DFT results

Ru2B3 (P63/mmc), +2% isotropic strain within the (11-20) plane by PBEsol => volume 9.5 Å³/atom [observed: unstrained Ru2B3 (P63/mmc): volume = 9.36 Å³/atom (diffraction)]
AlCo6 (R-3), at 6 GPa by PBEsol => volume 10.6 Å³/atom
Ru4Si3Ge (R3), +2.4% [1-100] uniaxial strain by PBEsol => volume 13.3 Å³/atom
In3GaAs4 (I4/mmm), +1.6% biaxial strain in the (001) plane by r²SCAN => volume 22.6 Å³/atom
Ga2In2P3Sb (Cm), +3% isotropic strain within the (010) plane by MACE-MPA-0 (machine-learned potential) => volume 26.9 Å³/atom
NiPt2Cu4 (R3m) by SevenNet-0 (machine-learned potential) => volume 13.1 Å³/atom
Si5Sn (Cmmm) by MACE-MPA-0 (machine-learned potential) (remark: doubtful: it relaxed to a cell whose proportions differ from the given one's by over 8%) => volume 18.1 Å³/atom
Cu5Li4 (I4/mmm) by MACE-MPA-0 (machine-learned potential) => volume 12.9 Å³/atom
BaCaMg4P4 (Cmme) by PBEsol => volume 22.2 Å³/atom
COSe (R3m), at 2 GPa by PET-OMAD-S+D3(BJ) (machine-learned potential) => volume 18.0 Å³/atom
Cu2LiNa2FrP2 (C2/m), at 2 GPa by PBEsol => volume 21.0 Å³/atom
Tl2PbSe2O8 (R-3m) by SevenNet-0 (machine-learned potential) => volume 18.2 Å³/atom
CsIBr6 (C2/m) by TM => volume 38.6 Å³/atom
MgSrO4 (C2), +1% isotropic strain within the (100) plane by PBEsol => volume 12.3 Å³/atom
Al3Cu2Ni2 (I4mm), +2.4% isotropic strain within the (001) plane by r²SCAN => volume 12.3 Å³/atom
Ni8ZrHfAs4 (Cmmm), +1% isotropic strain within the (100) plane by r²SCAN => volume 13.2 Å³/atom
SnCdTlKTe4 (I222) by PBEsol+D3 => volume 31.3 Å³/atom
HgSn2PbSe4 (Cmmm) by PET-OMat-S (machine-learned potential) => volume 27.5 Å³/atom
D019 trititanium aluminide, -2.4% isotropic strain within the (10-10) plane by r²SCAN => volume 16.1 Å³/atom [observed: unstrained Ti3Al (P63/mmc): volume = 16.72 Å³/atom (300 K, diffraction)]
Be2Hg3Se4Te (R3m) by r²SCAN => volume 25.5 Å³/atom
SnHf3 (Pm-3m) by vdW-DF-cx => volume 21.1 Å³/atom
CClN (I4mm), at 6 GPa by HSE06+D3 => volume 17.1 Å³/atom [observed: CClN (Pmmn) at ambient pressure: volume = 21.63 Å³/atom (diffraction)]
Bi2Hg3KRb2 (R-3m) by r²SCAN => volume 36.6 Å³/atom
Cu4Zn2SiGeSe6Te2 (Pm) by PBEsol => volume 22.4 Å³/atom